Benchmark for CsAl3P6O20 (Aea2)

### Volume
| source | value | notes |
|---|---|---|
| r²SCAN | 13.66 Å³/atom | calculated |
| experiment | 13.50 Å³/atom | diffraction |